formula & space group & functional & average volume per atom [Å^3/atom] & expt. \\
\hline
Ba3IrN3 & P6_3/m & r2SCAN & 22.8 & - \\
ErThCo & P2_1/m & r2SCAN & 24.9 & - \\
Pd5Ga2Ge & Pbam & r2SCAN & 14.8 & - \\
Ba6ZrO8 & I4/mmm & r2SCAN & 19.6 & - \\
Sc3Cu4Si4 & Immm & r2SCAN & 14.9 & - \\
CaPtGa & Pnma & r2SCAN & 19.8 & volume 20.14 Å³/atom (diffraction) \\
Cu2MgIn2S5 & C2221 & HSE06 & 21.8 & - \\
Ba2InO & Cmcm & r2SCAN+rVV10 & 28.7 & - \\
CaNb2O(P4O13)(P2O7) & C2/m & r2SCAN & 14.6 & volume 14.41 Å³/atom (diffraction) \\
In3GaO6 & R-3 & r2SCAN+rVV10 & 12.1 & - \\
Ag2HgSnSe4 & Pmn21 & HSE06+D3 & 26.9 & volume 27.13 Å³/atom (diffraction) \\
CuAg & P4/mmm & r2SCAN & 14.4 & - \\
BiSc(PO4)2 & I-4m2 & HSE06 & 11.9 & - \\
Na8SnO6 & P63cm & r2SCAN & 15.0 & - \\
NaAgV2O4F4 & P2/c & r2SCAN & 12.3 & volume 12.42 Å³/atom (100 K, diffraction) \\
ZnGa4Sb4Te & R3m & r2SCAN+rVV10 & 28.4 & - \\